* ordered In0.5Ga0.5As0.75Sb0.25 (P3m1), +1.6% [1-100] uniaxial strain: r2SCAN+D3(BJ)+SOC strain energy per atom 1.758 meV atom⁻¹, uniaxial stress (tension positive) 1.274 GPa
* barium thioaluminate (BaAl2S4) (I422): SG4 elastic constant C33 107.3 GPa, elastic constant C44 21.39 GPa, VRH Poisson's ratio 0.254, longitudinal acoustic velocity (polycrystalline average) 4.530 km/s, vt (polycrystal) 2.603 km/s, elastic Debye temperature θD 296.1 K
* Ir2AuZn3 (Cmmm): hybrid DFT (HSE06) electronic DOS in a window of about ±0.2 eV centered on the Fermi energy 0.156 states/eV per atom
* MoCuAl4 (I4/mmm): hybrid DFT (HSE06) (remark: doubtful: it includes the strain energy of another functional's geometry) formation enthalpy -0.25 eV per atom
* ordered In0.6Al0.4P0.4Sb0.6 (R3m), lattice parameters set to Ga3Al2P2Sb3 values: rMS-RPBEl electronic DOS in a window of about ±0.2 eV centered on the Fermi energy 0.101 states/eV per atom
* Cd7Se6Te (R3m): MACE-MPA-0 (machine-learned potential) volume per atom 31.2 Å³ per atom
* FeRh4 (I4/m): DFT (PBEsol) (remark: not the ground state) longitudinal acoustic velocity (polycrystalline average) 6.124 km/s, vt (polycrystal) 3.436 km/s, elastic Debye temperature θD 482.2 K
* Y2S2Te (Immm): MACE-MPA-0 (machine-learned potential) volume per atom 31.0 Å³ per atom
* Zr4IrGa (I422): DFT (r2SCAN) volume per atom 20.1 Å³ per atom
* ordered Ga1.5Al1.5N2As (P3m1): PET-OMat-S (machine-learned potential) (remark: without LO-TO splitting) maximum zone-center phonon frequency (no LO-TO splitting) 688 cm^-1
* ZrCuAl2 (P4/mmm): OFR2 volume per atom 16.0 Å³ per atom
* Mg4P6As12S (I-43m): DFT (r2SCAN) hole eff. mass (directional harmonic avg.) 0.697 m_e
* hexagonal close-packed titanium: vdW-DF-cx electronic DOS in a window of about ±0.2 eV centered on the Fermi energy 1.102 states/eV per atom, average band velocity magnitude at EF 2.759 10⁵ m/s, unscreened plasma energy averaged over polarisation directions 3.938 eV, Drude plasma frequency for light polarized in the basal plane 3.914 eV, ωp ∥ c 3.984 eV, bulk resistivity × MFP, directional mean 11.49 10⁻¹⁶ Ω m² [experimental value: plasma energy 2.52 eV (Drude fit by eye to infrared optical constants)]
* In5As3SO2 (Pmm2): DFT (r2SCAN) volume per atom 26.3 Å³ per atom
* TiTaCuC (R3m): DFT (PBEsol) elastic constant C13 114.0 GPa, elastic constant C33 243.1 GPa, elastic constant C44 17.54 GPa, unscreened plasma energy averaged over polarisation directions 2.418 eV, Drude plasma frequency for light polarized in the basal plane 2.609 eV, ωp ∥ c 1.980 eV
* NbRhCoZn (I-4m2), P = 20 GPa: BEEF-vdW electronic DOS in a window of about ±0.2 eV centered on the Fermi energy 0.425 states/eV per atom, average band velocity magnitude at EF 4.723 10⁵ m/s